Calculated properties

Sc2PbTiO6 (R3), +1.2% (0001) biaxial strain / HSE06 hybrid DFT / computed band gap 3.72 eV
Ta2NbSe6H3 (Cm) / r2SCAN+D3(BJ) / computed band gap 1.74 eV
Sr3Be3Sb2AsH3 (R3) / evGW0@PBEsol / computed band gap 2.26 eV
Mg2HfO4 (Fd-3m), at 16 GPa / DD-PBE0 / computed band gap 7.56 eV
SrCuPF (P4/nmm), lattice parameters set to SrCuAsF values / HSE06 hybrid DFT / computed band gap 0.00 eV
CaO2 (Cmcm) / DFT-LDA / computed band gap 2.12 eV
Heusler NbCo2Al (Fm-3m), +0.8% biaxial strain in the (001) plane / rSCAN / computed band gap 0.00 eV
SrAg2GaSi (C2) / HSE06 hybrid DFT / computed band gap 0.00 eV
InTe (R3m), -4.5% biaxial strain in the (0001) plane, other dimensions held / HSE06+D3(BJ) / computed band gap 0.84 eV [measured: unstrained InTe (I4/mcm): band gap = 0.22 eV (polycrystal, optical absorption)]
LaCu5F8 (I-4m2) / HSE06 hybrid DFT / computed band gap 3.07 eV
In2Al3PAs4 (I-4m2), at 4 GPa / PBEsol+D3(BJ) / computed band gap 1.08 eV
CaAl2Se4 (I-4) / WC / computed band gap 2.93 eV
NaAu3TiS4 (P-43m) / GW (G₀W₀@HSE06) / computed band gap 1.23 eV
Sc3GaN4 (Cmmm) / DFT (PBEsol) / computed band gap 0.41 eV
SbSO (I4/mmm) / HSE06 hybrid DFT (remark: doubtful) / computed band gap 0.37 eV
TiAs2O6F2 (P-3m1) / optB86b-vdW / computed band gap 2.56 eV